{"compound": "Fe3Se4", "space_group": "C2/m", "system": "-2% uniaxial strain along [100]", "lab value": "unstrained Fe3Se4 (C2/m): saturation moment per atom 0.09857 μB (experimental value quoted from Adachi 1961)", "method": "LAK", "magnetic moment [μB/atom]": 0.64}
{"compound": "Ti-Rh-Fe-Ir compound Ti3Rh6Fe2Ir", "space_group": "C2/m", "method": "r²SCAN", "magnetic moment [μB/atom]": 0.69}
{"compound": "Rh-Co-Ru compound Rh3Co4Ru", "space_group": "Cm", "method": "GGA-PBEsol", "magnetic moment [μB/atom]": 0.69}
{"compound": "barium manganese nickel arsenide (BaMnNiAs2)", "space_group": "I-4m2", "system": "spin spiral, turn angle 120°", "method": "r²SCAN", "magnetic moment [μB/atom]": 0.00}
{"compound": "Mn-Fe-Ni compound Mn3Fe2Ni2", "space_group": "Imm2", "system": "pressurized to 15 GPa", "method": "r²SCAN", "remark": "doubtful", "magnetic moment [μB/atom]": 0.65}
{"compound": "erbium palladium antimonide (ErPdSb)", "space_group": "F-43m", "method": "HSE", "magnetic moment [μB/atom]": 1.00}
{"compound": "uranium thallium selenide (U2TlSe6)", "space_group": "Immm", "method": "GGA-PBEsol", "remark": "doubtful: the k-mesh, or the interpolation on it, may be too coarse", "magnetic moment [μB/atom]": 0.39}
{"compound": "molybdenum silver chloride (MoAgCl6)", "space_group": "R-3", "system": "+2% strain applied along the [1-100] axis", "method": "AM05", "magnetic moment [μB/atom]": 0.12}
{"compound": "Eu-Hg-Pb compound EuHgPb", "space_group": "P63mc", "method": "r²SCAN", "magnetic moment [μB/atom]": 2.34}
{"compound": "Gd-Cd compound Gd3Cd7", "space_group": "Cmmm", "method": "HSEsol", "magnetic moment [μB/atom]": 2.22}
{"compound": "BiVSe4", "space_group": "Pnna", "method": "r²SCAN", "magnetic moment [μB/atom]": 0.11}
{"compound": "FeInB2O6", "space_group": "R-3", "system": "up-up-down magnetic order", "method": "TASK", "magnetic moment [μB/atom]": 0.17}